Calculated properties

We ran rVV10 on CO2 (space group Pnma) (at 1 GPa) and found that its cell volume per atom is 13.0 A^3/atom. In experiments on CO2 (Pa-3) at ambient pressure, the volume is 14.82 Å³/atom (150 K, diffraction).
We ran r2SCAN meta-GGA on tetragonal ZnPb2STe2 (space group I4/mmm) and found that its crystal density is 6.811 g/cc, its mean nearest-neighbor separation is 2.595 angstrom, its a is 4.601 angstrom, its cell length c is 17.67 angstrom and its mean Zn-site bond distance (CN = 6) is 3.025 angstrom.
When orthorhombic perovskite barium titanate is calculated with r2SCAN meta-GGA, the electron effective mass m* is 0.83 mₑ. Measurements on BaTiO3 (P4mm) find an electron mass of 6.5 m_e (n-type).
When monoclinic C3H3BrN2S3 (space group P2_1/m) is calculated with r2SCAN+D3(BJ), the a is 7.032 angstrom, the lattice parameter b is 6.810 angstrom, the cell length c is 8.288 angstrom, the crystal density is 2.066 g/cc, the mean nearest-neighbor separation is 1.380 angstrom and the conventional unit-cell parameter β is 99.98 °.
When monoclinic TiCaN2O8 (space group C2/m) is calculated with GGA-PBEsol (remark: doubtful), the electron effective mass m* is 1.71 mₑ.
We ran HSE06 hybrid DFT on orthorhombic hafnium titanium platinum antimonide HfTi2Pt4Sb4 (space group Aem2) and found that its crystal density is 10.81 g/cc, its mean nearest-neighbor separation is 2.622 angstrom, its a is 8.793 angstrom, its lattice parameter b is 8.800 angstrom and its cell length c is 12.24 angstrom.
When orthorhombic titanium antimonide TiSb4 (space group Ibam) is calculated with r2SCAN meta-GGA, the DOS near EF (about ±0.4 eV) is 0.504 states/eV per atom.
We ran BEEF-vdW on trigonal tantalum tin telluride Ta2Sn3Te10 (space group P-3m1) ((0001) in-plane biaxial strain of +3%, no out-of-plane cell relaxation) and found that its DOS near EF (about ±0.4 eV) is 0.592 states/eV per atom.
When Ta2Mn (space group I4/mmm) is calculated with PET-OMat-S (machine-learned potential) (remark: without LO-TO splitting), the top zone-centre optical mode is 250 cm⁻¹.
When monoclinic niobium tantalum carbide Nb2TaC2 (space group C2/c) is calculated with PET-OMat-S (machine-learned potential), the bulk modulus B0 is 228 GPa.
When Hg5ZnS4TeSe (space group Pm) (at 2 GPa) is calculated with r2SCAN meta-GGA, the cell volume per atom is 26.1 A^3/atom.
When trigonal AlGa3Se3S (space group P3m1) is calculated with PBEsol+D3(BJ), the cell volume per atom is 22.6 A^3/atom.